Computed values

rVV10 run on SrMgBiI (R3̄m) finished: lowest optical-branch frequency at the BZ center (negative for an imaginary mode) = 29.28 cm-1
r2SCAN meta-GGA run on cassiterite (SnO₂), (101) face, 10.7 Å film finished: calculated lowest direct band-gap energy E_dir = 1.240 eV [measured: bulk SnO2 (P42/mnm): band gap 3.6 eV (300 K, optical)]
GW (G0W0@r²SCAN) run on ordered Cs₀.₅Rb₀.₅Se₃ (P1) finished: calculated Eg = 2.46 eV
r2SCAN meta-GGA run on BaGdCl₅ (C2/c), neutral Cl vacancy (site 1 of 3), 28-atom cell, from the pure elements finished: formation energy = 4.07 eV
DFT (PBEsol) run on Sr₂RuGa₆ (P3̄), Hg substituting for Ga, 1 in 18 finished: substitution energy E_sub = 0.27 eV
MACE-MPA-0 (machine-learned potential) run on V₇Pt (Im3̄m), Fe substituting for Pt, 1 in 4 finished: substitution energy E_sub = 0.71 eV
TASK run on SrV₂P₄O₁₄ (P1̄), Cl substituting for O (site 5 of 7), 1 in 28 finished: total spin magnetic moment of the cell = 9 Bohr magnetons, maximum atom-resolved spin moment = 2.437 Bohr magnetons
HSE06 hybrid DFT run on MgMnPd₆ (I4mm) finished: electronic DOS in a window of about ±0.2 eV centered on the Fermi energy = 0.443 states/eV per atom, near-EF spin polarization = -54.63 %, maximum atom-resolved spin moment = 4.425 Bohr magnetons